Simulation summary

ordered WS<sub>1.5</sub>Se<sub>0.5</sub> (space group Cm), two-dimensional crystal, 1 layer by PBE+D3(BJ) (remark: doubtful) -> ionization potential 5.68 eV
InAl<sub>2</sub>N<sub>3</sub> (space group P3m1) by PBE+D3 -> computed energy band gap 1.25 eV
MnSiN<sub>2</sub> (space group Pna2<sub>1</sub>), Sb substituting for Si (Sb<sub>Si</sub>), 1 in 8 by DFT (r2SCAN) -> length of lattice vector a 5.277 Å, unit-cell parameter b 6.523 Å, unit-cell parameter c 5.162 Å, mean dopant–neighbour distance over the 4 closest atoms 2.073 Å, volume change per atom 3.754 %
hexagonal GaS, two-dimensional crystal, 2 layers by DFT (r2SCAN) -> ionization potential 6.23 eV [expt.: GaS (P63/mmc): ionisation energy 6.5 eV (ultraviolet photoemission in ultrahigh vacuum)]
ordered Ge<sub>0.5</sub>Si<sub>4.5</sub>C<sub>2</sub> (space group Cm), neutral missing Si atom (v<sub>Si</sub>) (site 5 of 9), 42-atom cell, from the pure elements by PET-OMAD-S (machine-learned potential) -> E<sub>f</sub> 1.58 eV
Zn<sub>3</sub>S<sub>2</sub>Se (space group P3m1), (11-20) surface, 3.9 Å film by DFT (PBE) -> CBM depth below vacuum 3.21 eV
ordered Ge<sub>0.5</sub>Si<sub>0.5</sub>O<sub>2</sub> (space group Cmmm) by PBE0@PBE -> computed maximum bandgap in the neighbourhood of the Fermi energy 5.402 eV, computed ε(lowest unoccupied) − ε(highest occupied) 5.402 eV
zircon-type LaVO<sub>4</sub>, N substituting for O (N<sub>O</sub>), 4.17% N by DFT (r2SCAN) -> total spin moment m<sub>s</sub> of the cell 1 Bohr magnetons, largest on-site spin moment 0.564 Bohr magnetons
Na<sub>2</sub>LiSbO<sub>4</sub> (space group P-6m2), (11-20) surface, 7.2 Å film by DFT (PBEsol) -> vacuum work function 4.34 eV
TaNbC (space group P3m1), neutral missing C atom (v<sub>C</sub>), 27-atom cell, from the pure elements by DFT (PBEsol) -> E<sub>f</sub> 3.02 eV
GaAlO<sub>3</sub> (space group R3c), (11-20) surface, 9.8 Å film by DFT (PBE) -> ionization potential 7.10 eV
W<sub>4</sub>S<sub>3</sub>Se<sub>2</sub>Te<sub>3</sub> (space group Pm), Sb substituting for W (Sb<sub>W</sub>) (next to 4 S, 2 Te and 2 W), 25% Sb by r²SCAN+rVV10 -> length of lattice vector a 6.059 Å, unit-cell parameter b 3.378 Å, unit-cell parameter c 13.90 Å, mean dopant–neighbour distance over the 8 closest atoms 2.833 Å, volume change per atom 2.703 %